Na3AlF6 (P21/c): theory against experiment

Melting point
- calculated, PET-MAD, by thermodynamic integration, by a universal potential: 1335 K
- experiment: 1000 °C, or 1273 K

Volume
- calculated, rev-vdW-DF2: 11.89 Å³/atom
- calculated, vdW-DF-cx: 12.1 Å³/atom
- calculated, r2SCANh: 11.44 Å³/atom
- calculated, revTPSS: 12.05 Å³/atom
- calculated, PBEsol: 11.79 Å³/atom
- calculated, PBE: 12.31 Å³/atom
- calculated, vdW-DF3-opt2: 11.75 Å³/atom
- calculated, HSEsol: 11.46 Å³/atom
- calculated, LDA: 10.94 Å³/atom
- calculated, LAK: 11.26 Å³/atom
- calculated, HSE06: 11.83 Å³/atom
- calculated, r2SCAN: 11.53 Å³/atom
- calculated, PBE0: 11.82 Å³/atom
- calculated, PET-OMATPES (a learned potential that was trained on r2SCAN), at its own relaxed structure and not DFT's: 11.39 Å³/atom
- experiment: 11.79 Å³/atom (295 K, diffraction)

Poisson's ratio
- calculated, r2SCAN: 0.27
- experiment: 0.24 (polycrystal, 99.5% dense, resonance frequency)

Static dielectric constant
- calculated, r2SCAN+D4: 5.95
- calculated, PBE: 7.34
- calculated, PBE0: 6.82
- calculated, revPBE: 8.22
- calculated, r2SCAN+D3: 5.78
- calculated, HSE06: 6.83
- calculated, HSEsol: 6.57
- calculated, revPBE+D3: 6.48
- calculated, PBEsol: 6.87
- calculated, LDA: 6.17
- calculated, HSE06+D3: 5.97
- calculated, r2SCANh: 6.03
- calculated, r2SCAN0: 5.99
- calculated, r2SCAN: 6.07
- experiment: 6 (bulk value)
- experiment: 8.13 (cryolite)
- experiment: 8.1 (cryolite)

Young's modulus
- calculated, r2SCAN: 81.6 GPa
- calculated, PBE: 68 GPa
- calculated, r2SCAN+rVV10: 87 GPa
- experiment: 68 GPa (polycrystal, 99.5% dense, resonance frequency and static compression)

Shear modulus
- calculated, r2SCAN+rVV10: 34 GPa
- calculated, PBE: 27 GPa
- calculated, r2SCAN: 32 GPa
- experiment: 27 GPa (polycrystal, 99.5% dense, resonance frequency and static compression)

Formation energy
- calculated, r2SCAN0: -3.488 eV/atom
- calculated, LDA: -3.35 eV/atom
- calculated, SCAN: -3.437 eV/atom
- calculated, PBEsol: -3.135 eV/atom
- calculated, MS2: -3.13 eV/atom
- calculated, revPBE+D3: -3.121 eV/atom
- calculated, LAK: -3.492 eV/atom
- calculated, r2SCAN: -3.403 eV/atom
- calculated, OFR2: -3.102 eV/atom
- calculated, HSE06: -3.269 eV/atom
- calculated, vdW-DF-cx: -3.207 eV/atom
- calculated, HSEsol: -3.295 eV/atom
- calculated, rVV10: -3.28 eV/atom
- calculated, PBE: -3.119 eV/atom
- experiment: -3309.5 kJ/mol, or -3.4301 eV/atom (formation enthalpy, α, 298 K)
- experiment: -3283 kJ/mol, or -3.4028 eV/atom (formation enthalpy, cryolite, 298.15 K)
- experiment: -3318 kJ/mol, or -3.4389 eV/atom (formation enthalpy, cryolite, 298 K)

Density
- calculated, r2SCAN+rVV10: 3.1 g/cm³
- calculated, PBE0: 2.95 g/cm³
- calculated, PBE: 2.83 g/cm³
- calculated, r2SCAN: 3.02 g/cm³
- calculated, r2SCAN0: 3.08 g/cm³
- experiment: 2.95 g/cm³ (cryolite, given as specific gravity)

Highest zone-center phonon (calculated without LO-TO splitting)
- calculated, r2SCAN+rVV10: 633 cm⁻¹
- calculated, r2SCAN: 627 cm⁻¹
- experiment: 608 cm⁻¹ (powder, 295 K, ATR infrared)